Computed values

PdFe3 [Cmmm] by DFT (PBEsol) -> density of states within about 0.2 eV of the Fermi level 1.033 states/eV per atom, mean Fermi velocity 2.455 10⁵ m/s, spin polarisation near the Fermi level -67.36 %, largest spin moment on one atom 2.656 μB, Drude plasma energy (mean over directions) 5.615 eV, resistivity times mean free path, ρλ (mean over directions) 7.894 10⁻¹⁶ Ω m²
hexagonal Ni6As2P [No. 174], +2.25% biaxial strain in (0001), no Poisson relaxation by DFT (LDA) -> density of states within about 0.2 eV of the Fermi level 0.703 states/eV per atom
tetragonal ZnGeS2 [No. 99] by rev-vdW-DF2 -> density of states within about 0.2 eV of the Fermi level 0.157 states/eV per atom, mean Fermi velocity 5.002 10⁵ m/s
trigonal Co5PtNi4 [No. 156] by DFT (LDA) -> density of states within about 0.2 eV of the Fermi level 1.040 states/eV per atom, spin polarisation near the Fermi level -68.17 %, largest spin moment on one atom 1.797 μB
orthorhombic AuSn2Sb2 [No. 21], uniaxially strained by -2.25% along [100], zero transverse strain by PBEsol+D3(BJ) -> density of states within about 0.2 eV of the Fermi level 0.468 states/eV per atom
NaSn2 [I4/mmm], on the lattice of NaIn2 by DFT (PBEsol) -> density of states within about 0.2 eV of the Fermi level 0.500 states/eV per atom, mean Fermi velocity 9.044 10⁵ m/s
cubic LaAg [No. 221] by DFT (PBEsol) -> density of states within about 0.2 eV of the Fermi level 1.071 states/eV per atom, mean Fermi velocity 4.672 10⁵ m/s, shear modulus (Hill average) 13.99 GPa, Young's modulus (Hill average) 38.85 GPa, elastic constant C11 66.25 GPa, elastic constant C12 53.83 GPa; vs measured: C11 60.3 GPa (270 K, elastic constant measurement), C12 43.2 GPa (270 K, elastic constant measurement)
HfNbO4 [R-3m] by RPBE+U -> density of states within about 0.2 eV of the Fermi level 1.024 states/eV per atom
cubic CrZrF6 [No. 225] by RPBE -> density of states within about 0.2 eV of the Fermi level 0.537 states/eV per atom, spin polarisation near the Fermi level 100 %, largest spin moment on one atom 3.721 μB
orthorhombic PtNiAgCu5 [No. 25], uniaxially strained by +1.5% along [001], zero transverse strain by PW91 -> density of states within about 0.2 eV of the Fermi level 0.464 states/eV per atom
tetragonal ordered CoGa0.5Al0.5 [No. 123], (110) biaxial strain, ε = +1% by PBE+SOC -> density of states within about 0.2 eV of the Fermi level 0.549 states/eV per atom, mean Fermi velocity 2.483 10⁵ m/s
orthorhombic In2GaNAs2 [No. 44], +2.4% biaxial strain in (010), no Poisson relaxation by DFT (LDA) -> density of states within about 0.2 eV of the Fermi level 0.107 states/eV per atom, energy relative to the unstrained cell 12.50 meV/atom, mean in-plane stress, positive in tension 3.773 GPa